Computed values

Calculations on Ti2TaZrSi4 (#25) with PET-MAD-S 1.6 (machine-learned potential) (remark: without LO-TO splitting) yield a highest Γ-point phonon frequency of 402 1/cm.
Calculations on rutile-type NiF2 (+3% isotropic strain within the (001) plane) with CHGNet 0.3.0 (machine-learned potential) (remark: without LO-TO splitting) yield a highest Γ-point phonon frequency of 397 1/cm.
In the lab, unstrained HgSe (F-43m) shows a highest zone-centre phonon of 133 cm⁻¹ (90 K, Raman scattering). Calculations on zinc-blende HgSe (+1.5% isotropic strain within the (001) plane) with DFT-LDA (remark: without LO-TO splitting) yield a highest Γ-point phonon frequency of 133 1/cm.
Calculations on a sheet of HfSiTe with WC (remark: without LO-TO splitting) yield a highest Γ-point phonon frequency of 321 1/cm.
Calculations on ZrPb3F10 (#47) with PET-MAD-S 1.6 (machine-learned potential) (remark: without LO-TO splitting) yield a highest Γ-point phonon frequency of 512 1/cm.
With PET-OMat-S (machine-learned potential), we obtain for HfSiC2 (#186) (remark: without LO-TO splitting) a highest Γ-point phonon frequency of 790 1/cm.
With GGA-PBEsol, we obtain for Ta2O5 (#65) (-1% isotropic strain within the (001) plane) (remark: without LO-TO splitting) a highest Γ-point phonon frequency of 901 1/cm.
With SevenNet-0 (machine-learned potential), we obtain for ordered AgTa0.5Nb0.5O3 (#148) (remark: without LO-TO splitting) a highest Γ-point phonon frequency of 892 1/cm.
With r²SCAN, we obtain for ordered Mg0.5Hg0.25Zn0.25Se (#99) (remark: without LO-TO splitting) a highest Γ-point phonon frequency of 265 1/cm.
With MACE-MPA-0 (machine-learned potential), we obtain for ordered Zn0.5Cd0.5SnO3 (#146) (remark: without LO-TO splitting) a highest Γ-point phonon frequency of 585 1/cm.
Experiment gives GaSb (F-43m) a highest zone-centre phonon of 226 cm⁻¹ (by Raman scattering, on a bulk sample). Calculations on zinc-blende GaSb (F-43m) with PET-OMAD-S (machine-learned potential) (remark: without LO-TO splitting) yield a highest Γ-point phonon frequency of 214 1/cm.
With GGA-PBE, we obtain for ordered PbHf0.5Ti0.5O3 (#123) (remark: without LO-TO splitting) a highest Γ-point phonon frequency of 717 1/cm.
In the lab, unstrained InSb (zinc blende, F-43m) shows a highest zone-centre phonon of 180 cm⁻¹ (Raman spectroscopy). With PBE+D4, we obtain for zinc-blende InSb (-1% isotropic strain within the (111) plane) (remark: without LO-TO splitting) a highest Γ-point phonon frequency of 179 1/cm.
Calculations on SnSi3O8 (Immm) with rigid-ion Morse (force field) (remark: without LO-TO splitting) yield a highest Γ-point phonon frequency of 1051 1/cm.
With PET-OMat-S (machine-learned potential), we obtain for hcp Os (+0.75% isotropic strain within the (0001) plane) (remark: without LO-TO splitting) a highest Γ-point phonon frequency of 204 1/cm.
When Si0.5Ge0.5 (diamond-type random alloy, Fd-3m) is measured, the highest zone-centre phonon is 490 cm⁻¹ (film, 300 K, Raman scattering). With PET-MAD-S 1.6 (machine-learned potential), we obtain for SiGe (R-3m) (+3% uniaxial strain along [11-20]) (remark: without LO-TO splitting) a highest Γ-point phonon frequency of 483 1/cm.
Calculations on InYN2 (#166) with GGA-PBEsol (remark: without LO-TO splitting) yield a highest Γ-point phonon frequency of 544 1/cm.
Calculations on In2SbCl (#31) (ε_[010] = +1%, uniaxial) with GGA-PBEsol (remark: without LO-TO splitting) yield a highest Γ-point phonon frequency of 215 1/cm.
Calculations on GaB5N3P3 (#38) with GFN1-xTB (tight binding) (remark: without LO-TO splitting) yield a highest Γ-point phonon frequency of 1467 1/cm.
Calculations on Hf8C5 (#166) with SevenNet-l3i5 (machine-learned potential) (remark: without LO-TO splitting) yield a highest Γ-point phonon frequency of 642 1/cm.
With PET-OMat-S (machine-learned potential), we obtain for Li2H2SbCl (#6) (remark: without LO-TO splitting) a highest Γ-point phonon frequency of 1887 1/cm.
Calculations on KNO2 (Imm2) with PBEsol+D3 (remark: without LO-TO splitting) yield a highest Γ-point phonon frequency of 1312 1/cm.
In the lab, unstrained SiC (3C (zinc blende), F-43m) shows a highest zone-centre phonon of 797.5 cm⁻¹ (292 K, FTIR reflectance). Calculations on 3C-SiC (F-43m) (+1.5% biaxial strain in the (001) plane, other dimensions held) with PBEsol+D3 (remark: without LO-TO splitting) yield a highest Γ-point phonon frequency of 787 1/cm.
Calculations on Ag2Se (#139) (-0.5% isotropic strain within the (001) plane) with PET-OMat-S (machine-learned potential) (remark: without LO-TO splitting) yield a highest Γ-point phonon frequency of 68 1/cm.
With GFN1-xTB (tight binding), we obtain for hcp Ag (remark: without LO-TO splitting) a highest Γ-point phonon frequency of 163 1/cm.
With GGA-PBE, we obtain for an atomically thin sheet of In2Te3 (remark: without LO-TO splitting) a highest Γ-point phonon frequency of 146 1/cm.
Calculations on NiWMo (#156) with EAM (force field) (remark: without LO-TO splitting) yield a highest Γ-point phonon frequency of 211 1/cm.
With GGA-PBE, we obtain for Ga2InNAs2 (#156) (remark: without LO-TO splitting) a highest Γ-point phonon frequency of 492 1/cm.
With SevenNet-l3i5 (machine-learned potential), we obtain for AlMo2Zr3N6 (#156) (remark: without LO-TO splitting) a highest Γ-point phonon frequency of 628 1/cm.
Experimentally, unstrained Si (diamond cubic, Fd-3m) has a highest zone-centre phonon of 520 cm⁻¹ (single crystal, micro-Raman). Calculations on R8 Si (+1% isotropic strain within the (0001) plane) with PET-MAD-S 1.6 (machine-learned potential) (remark: without LO-TO splitting) yield a highest Γ-point phonon frequency of 466 1/cm.
Calculations on ordered GaTe0.25Se0.75 (#156) (ε_[11-20] = +0.75%, uniaxial) with rVV10 (remark: without LO-TO splitting) yield a highest Γ-point phonon frequency of 279 1/cm.
Calculations on CsCl-type CdSr with r²SCAN (remark: without LO-TO splitting) yield a highest Γ-point phonon frequency of 103 1/cm.